Calculated properties

Al2W2S3O5 in P1 / DFT-PBEsol / atomic volume 13 Å3/atom
MgGaInO4 in Imma / r²SCAN+D4 / ε(0) 10
NiLaSb in F-43m / DFT-r2SCAN / enthalpy of formation -1.0 eV atom⁻¹
NbGeAs in P4/nmm / DFT-PBEsol / basal-plane resistivity due to electron-phonon scattering at 300 K 53.81 μΩ·cm / c-axis resistivity due to electron-phonon scattering at 300 K 57.80 μΩ·cm / total EPC strength λ 0.284 / average distance an electron travels between collisions at 300 K 6.349 nm
TlKI2 in R3m / DFT-r2SCAN (remark: without LO-TO splitting) / maximum zone-center phonon frequency (no LO-TO splitting) 110 cm-1
D022 niobium trialuminide in I4/mmm, -0.5% uniaxial strain along [100] / DFT-PBEsol / lowest zone-centre optic mode frequency (negative when imaginary) 174.1 cm-1
lead diselenide (PbSe2) in I4/mcm / DFT-r2SCAN / atomic volume 27 Å3/atom
CuAuPt4 in P4/mmm / vdW-DF (remark: doubtful: it includes the strain energy of another functional's geometry) / enthalpy of formation 0.0 eV atom⁻¹
TaAuAl in I4mm / DFT-PBEsol / mean ρ_0 × λ over crystal directions 12.54 10⁻¹⁶ Ω m² / ρλ perpendicular to the c-axis 10.64 10⁻¹⁶ Ω m² / ρλ along the c-axis 19.54 10⁻¹⁶ Ω m² / ν_VRH 0.341 / longitudinal sound velocity v_l (polycrystalline) 4.346 km/s / transverse sound velocity v_t of the polycrystalline aggregate 2.135 km/s
PdLiH in P4/mmm / DFT-PBEsol / density of states within about 0.2 eV of the Fermi energy 0.145 states/eV per atom / unscreened plasma energy averaged over polarisation directions 5.834 eV / intraband plasma frequency ω_p (E ∥ ab) 6.031 eV / ω_p ∥ c 5.418 eV / mean ρ_0 × λ over crystal directions 14.25 10⁻¹⁶ Ω m² / ρλ perpendicular to the c-axis 14.36 10⁻¹⁶ Ω m²
Lu4Sr3O9 in R3 / DFT-PBEsol / atomic volume 15 Å3/atom
SrAgI5Br in P1 / DFT-PBEsol (remark: doubtful: the average over energy may be far from the value at the Fermi level itself, and can even change the other way) / density of states within about 0.2 eV of the Fermi energy 0.549 states/eV per atom
Zn3S2Se in Pmn2_1 / DFT-HSE06 / theoretical band gap 2.8 eV
NiRhHf2 in P4/mmm / DFT-PBEsol (remark: without LO-TO splitting) / maximum zone-center phonon frequency (no LO-TO splitting) 167 cm-1
In2Zn2MgO6 in R3m, +1% biaxial strain in the (11-20) plane / DFT-PBEsol (remark: doubtful) / ε(0) 14
Ca4SeSF4 in Cmmm / WC / ω_max(Γ) of the simulation cell 408.5 cm-1
ZnTi2La in P4/mmm / DFT-HSE06 / theoretical band gap 0.0 eV
Sc2AsSe in P6_3/mmc / DFT (LDA) / density of states within about 0.2 eV of the Fermi energy 0.508 states/eV per atom
ScZrY2P2 in Immm / DFT-HSE06 / bulk elastic modulus 92 GPa
ZnN2F2 in C2/m, at 2 GPa / rVV10 / atomic volume 13 Å3/atom
Mg2Zn3SSe4 in R3m, +0.8% biaxial strain in the (10-10) plane / PET-OMat-S (machine-learned potential) / energy difference ΔE with respect to the unstrained lattice 0.900 meV atom⁻¹ / average in-plane stress (σ_xx + σ_yy)/2 (tensile > 0) 0.739 GPa
MnC2N2S2 in P-1 / DFT-HSE06 / largest local magnetic moment (spin contribution) 4.487 Bohr magnetons; vs measured: MnC2N2S2 (C2/m): ordered moment 4.02 μB (for Mn, 1.5 K, neutron powder diffraction)
Zn3MgSe4 in R3m / DFT-HSE06 / theoretical band gap 2.5 eV
Al2PtHf6 in P-62m, -3% biaxial strain in the (11-20) plane / DFT-PBEsol / density of states within about 0.2 eV of the Fermi energy 0.834 states/eV per atom / energy difference ΔE with respect to the unstrained lattice 26.11 meV atom⁻¹ / average in-plane stress (σ_xx + σ_yy)/2 (tensile > 0) -7.277 GPa